crystal	space group	method	remark	electronic thermal conductivity by Wiedemann Franz at 300 K [W/(m K)]	bulk over shear modulus	longitudinal sound speed [km/s]	transverse sound speed [km/s]	mean sound speed [km/s]	Debye temperature [K]	minimum lattice thermal conductivity [W/(m K)]	observed
Mg<sub>2</sub>RhAu	P4/mmm, tetragonal	r2SCAN	metallic, and in good metals electrons carry most of the heat	120	2.06	4.50	2.44	2.73	323	0.82	-
La4Pd3Ag	Pmm2	r2SCAN	metallic, and in good metals electrons carry most of the heat	20	4.30	3.31	1.39	1.58	158	0.38	-
SrRuCuGe<sub>2</sub>	I-4m2, tetragonal	r2SCAN	metallic, and in good metals electrons carry most of the heat	19	1.96	4.15	2.29	2.55	284	0.68	-
IrCuGaAl	Cmme, orthorhombic	r2SCAN	metallic, and in good metals electrons carry most of the heat	32	2.06	5.38	2.92	3.26	408	1.1	-
Y2NiZnSi2	Pmm2	r2SCAN	metallic, and in good metals electrons carry most of the heat	24	1.66	5.90	3.42	3.79	423	1.0	-
LaRhBN	P4/nmm, tetragonal	r2SCAN	metallic, and in good metals electrons carry most of the heat	41	2.38	5.87	3.05	3.41	420	1.1	-
Cu<sub>2</sub>SbTe	P-6m2, hexagonal	r2SCAN	metallic, and in good metals electrons carry most of the heat	49	3.30	3.90	1.81	2.04	224	0.57	-
ScO	Pmmn	r2SCAN	metallic, and in good metals electrons carry most of the heat	18	2.29	7.80	4.10	4.58	561	1.5	-
HfTaAlC	P-6m2	r2SCAN	metallic, and in good metals electrons carry most of the heat	25	1.42	5.63	3.39	3.75	451	1.1	-
Y<sub>2</sub>HfN<sub>3</sub>	Immm, orthorhombic	r2SCAN	metallic, and in good metals electrons carry most of the heat	46	1.34	7.02	4.29	4.74	594	1.5	-
Mo<sub>2</sub>C	P-3m1, trigonal	r2SCAN	metallic, and in good metals electrons carry most of the heat	59	1.88	7.33	4.09	4.55	584	1.6	Mo2C (Pbcn): longitudinal speed of sound 6.906 km/s (polycrystal, ultrasonic pulse-echo), transverse speed of sound 3.905 km/s (polycrystal, ultrasonic pulse-echo), mean speed of sound 4.343 km/s (polycrystal, ultrasonic pulse-echo), Debye temperature 559 K (polycrystal, from elastic constants, ultrasonic pulse-echo)
Y2ON	R-3m	r2SCAN	metallic, and in good metals electrons carry most of the heat	50	1.47	7.17	4.28	4.74	582	1.5	-